Computed values

Compound & Symmetry & System & Theory & Remark & Result & experiment \\
\hline
calcium phosphide (Ca3P2) & No. 164 & +2% uniaxial deformation along [11-20], cell otherwise fixed & PBEsol & - & directionally averaged hole effective mass (harmonic mean) 0.406 m₀; elastic strain energy 2.514 meV per atom; σ (uniaxial, tension positive) 1.671 GPa & - \\
titanium aluminide (TiAl) & No. 123 & using the MnAl cell parameters & PBE & - & average nearest-neighbor distance 2.615 angstrom; average distance from the Ti site to its 12 nearest neighbors 2.659 angstrom & - \\
TiRuIr2O8 & No. 35 & ε_[010] = +0.8%, uniaxial & PBE & - & D(E) averaged from about 0.4 eV below to about 0.4 eV above E_F 0.503 states/eV per atom; elastic strain energy 0.745 meV per atom; σ (uniaxial, tension positive) 2.953 GPa & - \\
PbCdSe2 & No. 166 & ε_biax = +1.5% in the (0001) plane & SevenNet-0 (machine-learned potential) & - & average volume per atom 27 Å3/atom & - \\
ordered BiSbSe0.5Te2.5 & No. 8 & - & PBE+D3(BJ) & - & ΔH_f -0.2 eV per atom & - \\
Mo2RuIrO8 & No. 65 & - & PBE & - & mass per unit volume 7.652 g/cc; average nearest-neighbor distance 1.973 angstrom; lattice parameter a 6.729 angstrom; lattice constant b 6.809 angstrom; length of lattice vector c 5.808 angstrom; average distance from the Mo site to its 6 nearest neighbors 1.997 angstrom & - \\
ZnInAlO4 & No. 74 & ε_[010] = -3%, uniaxial & r²SCAN & - & calculated bandgap 2.9 eV & - \\
ordered Hg0.5Zn0.5S0.5Se0.5 & No. 160 & ε_[0001] = +2%, uniaxial & CHGNet 0.3.0 (machine-learned potential) & - & elastic strain energy 0.895 meV per atom; σ (uniaxial, tension positive) 0.537 GPa & - \\
BePb2S2Se & No. 156 & using the BeCd2S2Se cell parameters & HSE06@PBE & - & calculated direct band gap 1.247 eV & - \\
LaSc2LuO6 & No. 155 & - & PBE & - & lattice parameter a 5.702 angstrom; length of lattice vector c 13.87 angstrom; mass per unit volume 6.377 g/cc; average nearest-neighbor distance 2.127 angstrom & - \\
Ru2Co4NiPt & P2/m & +3% biaxial strain in the (010) plane & PBE & - & longest Pt–neighbour distance in the first coordination sphere 2.747 angstrom; out-of-plane strain normal to (010) -1.825 % & - \\
ordered Ge1.5Si1.5N4 & No. 146 & ε_biax = -3.6% in the (0001) plane & MACE-MPA-0+D3(BJ) (machine-learned potential) & - & elastic strain energy 43.23 meV per atom; average in-plane stress (tensile positive) -18.74 GPa & - \\
Ta4WTi2C7 & No. 8 & - & PET-OMAD-S (machine-learned potential) & - & average volume per atom 11 Å3/atom & - \\
orthorhombic tin(II) selenide & No. 62 & +1.5% uniaxial deformation along [100], cell otherwise fixed & rev-vdW-DF2 & - & elastic strain energy 1.030 meV per atom; σ (uniaxial, tension positive) 0.827 GPa & - \\
2H-gallium antimonide & - & - & PET-OMat-S (machine-learned potential) & - & average volume per atom 30 Å3/atom & - \\
BiRuFe2O6 & No. 146 & P = 5 GPa & PBE & not the ground state & total magnetic moment per atom 0.8 μB/atom & - \\
VZn3 & Pm-3m & -1.5% biaxial strain in the (001) plane & LDA & - & D(E) averaged from about 0.2 eV below to about 0.2 eV above E_F 0.444 states/eV per atom; average electron speed at the Fermi level 3.854 10⁵ m/s; elastic strain energy 4.349 meV per atom; average in-plane stress (tensile positive) -3.751 GPa & - \\
ordered In0.5Al0.5SnO3 & No. 146 & ε_biax = -0.5% in the (0001) plane & PET-OMat-S+D3(BJ) (machine-learned potential) & - & average volume per atom 12 Å3/atom & - \\
ordered Hf0.25Zr0.75O2 & No. 115 & ε_biax = -1.5% in the (001) plane & PBE & - & lattice parameter a 3.560 angstrom; length of lattice vector c 10.61 angstrom; mass per unit volume 7.166 g/cc; average nearest-neighbor distance 2.061 angstrom; smallest first-neighbour distance of hafnium 2.053 angstrom; longest Hf–neighbour distance in the first coordination sphere 2.053 angstrom & - \\
ordered Sn0.25Si0.75C & No. 38 & ε_[001] = +3%, uniaxial & PBE & - & elastic strain energy 8.456 meV per atom; σ (uniaxial, tension positive) 7.894 GPa & - \\
MgRuSb2 & No. 160 & - & LDA & - & average volume per atom 24 Å3/atom & - \\
ordered Cd0.5Zn0.5Se & No. 156 & using the MgZnSe2 cell parameters & PBE & - & calculated bandgap 0.9 eV & unstrained Cd0.5Zn0.5Se (alloy, F-43m): band gap = 2.1 eV (experimental value quoted from Adachi's 2009 compilation) \\
NaCrO2 & C2/m & - & RPBE & - & largest single-site spin moment (m_max) 2.768 μB & - \\
murdochite-type Ni6MnO8 & - & - & PBE & not the ground state & total magnetic moment per atom 0.9 μB/atom & - \\
NbMnP & No. 62 & - & SevenNet-l3i5 (machine-learned potential) & - & ΔH_f -0.8 eV per atom & - \\
Bi2Al2As3I3 & - & 2D sheet, using the Bi2Al2As3Br3 cell parameters & optB88-vdW & doubtful & electron affinity 4.2 eV & - \\
SrAl2TiO6 & P4/mmm & - & rigid-ion Morse (force field) & - & second-order elastic constant C11 207.1 GPa; second-order elastic constant C12 224.1 GPa; second-order elastic constant C13 131.5 GPa; second-order elastic constant C33 314.6 GPa; second-order elastic constant C44 36.38 GPa & - \\
HfPtS2Te2 & - & sheet, +3% uniaxial strain in its plane, at right angles to a shortest lattice vector, other dimensions held & optB86b-vdW & - & calculated bandgap 0.0 eV & - \\
ordered Ba0.5Sr0.5NbO3 & No. 123 & - & MACE-MPA-0 (machine-learned potential) & - & lowest optical phonon frequency at Γ (imaginary shown as negative) 40.28 1/cm & - \\
Ni2Cu & No. 164 & - & EAM (force field) & - & average volume per atom 11 Å3/atom & - \\
W2MoSi6 & No. 21 & ε_biax = +0.5% in the (001) plane & PBE & - & average volume per atom 14 Å3/atom & - \\
MgHg2Zn3Se6 & No. 157 & - & PET-OMat-S+D3(BJ) (machine-learned potential) & - & average volume per atom 25 Å3/atom & - \\